DFT-PBEsol gives rhombohedral AgLi<sub>5</sub>AlSn in R3m (uniaxially strained by -1.6% along [0001]) a D(E) averaged from about 0.2 eV below to about 0.2 eV above E<sub>F</sub> of 0.322 states/eV per atom, an E<sub>strain</sub> of 1.411 meV atom⁻¹ and a σ (uniaxial, tension positive) of -1.552 GPa.

In experiments on La3AgGeS7 (P63), a = 10.36 Å (hexagonal) and the density is 4.966 g/cm³ (hexagonal, X-ray density). DFT (r2SCAN) gives hexagonal La<sub>3</sub>AgGeS<sub>7</sub> in P6<sub>3</sub> a unit-cell edge length a of 10.49 angstrom, a cell length c of 5.875 angstrom, a crystal density of 4.874 g/cm^3, an average nearest-neighbor distance of 2.469 angstrom, a minimum distance from Ag to its nearest neighbors of 2.448 angstrom and a first-shell Ag bond distance (max.) of 2.448 angstrom.

DFT (r2SCAN) predicts that trigonal Al<sub>6</sub>N<sub>5</sub>P in P3m1 has a volume per atom of 11.7 Å^3/atom.

PET-MAD-S 1.6 (machine-learned potential) gives Au2ZnSiS4 in I-42m an enthalpy of formation of -0.41 eV/atom.

DFT (r2SCAN) gives monoclinic PtIr<sub>2</sub>NiSi<sub>4</sub> in Pm a D(E) averaged from about 0.2 eV below to about 0.2 eV above E<sub>F</sub> of 0.164 states/eV per atom.

DFT-PBE predicts that TaVO5 in Pm (on the lattice of TaNbO5) has a reciprocal of the direction-averaged inverse hole effective mass of 2.716 m0.

DFT-PBEsol predicts that rhombohedral ordered Mg0.5Zn0.5Sn0.5Ge0.5O3 in R3 (external pressure of 6 GPa) has a reciprocal of the direction-averaged inverse hole effective mass of 2.071 m0.

PBE+U predicts that AgMnVF6 in C2 has an enthalpy of formation of -2.70 eV/atom.

WC predicts that PdAu in P4/nmm has a theoretical electronic band gap of 0.00 eV.

GLLB-SC gives PbCdF4 in P4/mmm (+1.5% uniaxial strain along [110]) a theoretical direct band gap of 5.769 eV.

MACE-MPA-0 (machine-learned potential) predicts that LiLaMo2O8 in I-4 (at 2 GPa) has a volume per atom of 13.6 Å^3/atom.

CHGNet 0.3.0 (machine-learned potential) predicts that CoRu3Si4 in Pm (-0.75% uniaxial strain along [100]) has an E<sub>strain</sub> of 0.207 meV atom⁻¹ and a σ (uniaxial, tension positive) of -0.654 GPa.

PET-OMat-S+D3(BJ) (machine-learned potential) predicts that CdHgSe2 in P3m1 has a modulus of rigidity (Hill average) of 13.24 GPa, a modulus of elasticity (Hill average) of 36.44 GPa, an elastic tensor component C<sub>11</sub> of 67.37 GPa, an elastic tensor component C<sub>12</sub> of 43.92 GPa, an elastic tensor component C<sub>13</sub> of 34.97 GPa and an elastic tensor component C<sub>33</sub> of 80.35 GPa.

SevenNet-l3i5+D3(BJ) (machine-learned potential) predicts that tetragonal MgZnO<sub>2</sub> in P-4m2 ((001) in-plane biaxial strain of -2%) has an E<sub>strain</sub> of 2.905 meV atom⁻¹ and an average in-plane stress (σ<sub>xx</sub> + σ<sub>yy</sub>)/2 (tensile > 0) of -1.997 GPa.

PET-OMat-S (machine-learned potential) gives ZrHf3Si2Ge2 in Pmm2 an enthalpy of formation of -0.49 eV/atom.

DFT-PBEsol predicts that Pt6SnSi2 in P-62m has an enthalpy of formation of -0.49 eV/atom.

DFT-PBE gives PbCdS2 in P3m1 (at 1 GPa) a reciprocal of the direction-averaged inverse hole effective mass of 0.773 m0.

DFT (r2SCAN) gives orthorhombic VSeNbO<sub>6</sub> in Ima2 a highest spin moment of any atom of 0.850 μB.

rev-vdW-DF2 predicts that Ti2Sn3S10 in C2/m has a volume per atom of 21.8 Å^3/atom.

DFT-PBEsol gives rhombohedral YAlN<sub>2</sub> in R-3m an enthalpy of formation of -1.42 eV/atom.

hybrid DFT (HSE06) gives trigonal Y<sub>2</sub>Ge<sub>2</sub>Te<sub>5</sub> in P-3m1 a theoretical electronic band gap of 1.29 eV.

MACE-MPA-0 (machine-learned potential) gives W3Ag in R-3m a B<sub>0</sub> of 254 GPa.

DFT-PBE gives SiC7 in P-43m (+2% biaxial strain in the (001) plane) a static dielectric constant κ of 7.2.

Experiment gives ScN (Fm-3m) a bulk modulus of 221 GPa (powder, synchrotron XRD in a diamond anvil cell to 53.9 GPa). DFT (LDA) gives rocksalt scandium nitride in Fm-3m a B<sub>0</sub> of 221 GPa.

DFT (r2SCAN) predicts that CaMn2Se4 in Fd-3m has a total magnetic moment per atom of 1.14 μ_B/atom.

Experiment gives BaCoO2 (P3121) a = 5.85, c = 6.73 Å (hexagonal, BaZnO2 type). DFT-PBEsol gives BaCoO2 in P3121 a crystal density of 5.946 g/cm^3, an average nearest-neighbor distance of 2.065 angstrom, a unit-cell edge length a of 5.719 angstrom, a cell length c of 6.751 angstrom and an average of the 4 shortest interatomic distances from the Co site of 1.930 angstrom.

DFT-PBE gives trigonal Sn<sub>4</sub>CuAu<sub>3</sub> in P-3m1 a volume per atom of 22.6 Å^3/atom.

PET-OMAD-S (machine-learned potential) predicts that monoclinic ScInAl<sub>2</sub>N<sub>4</sub> in P2/m (sheared by +3.6% between the [001] and [010] axes) has an E<sub>strain</sub> of 6.549 meV atom⁻¹ and a shear component of the stress tensor of 5.868 GPa.

DFT (LDA) gives monoclinic TeMo<sub>3</sub>O<sub>12</sub> in Pm (remark: doubtful: it includes the strain energy of another functional's geometry) an enthalpy of formation of -1.89 eV/atom.

DFT (r2SCAN) predicts that In2Ga3As5 in Imm2 (-2.4% biaxial strain in the (001) plane, other dimensions held) has an E<sub>strain</sub> of 14.05 meV atom⁻¹ and an average in-plane stress (σ<sub>xx</sub> + σ<sub>yy</sub>)/2 (tensile > 0) of -3.926 GPa.

r²SCAN+D3(BJ) predicts that Cd4ZnHgTe6 in Pm (+2.25% uniaxial strain along [010]) has a theoretical electronic band gap of 0.83 eV.

revPBE gives a sheet of gallium selenide (GaSe) an EA of 3.45 eV.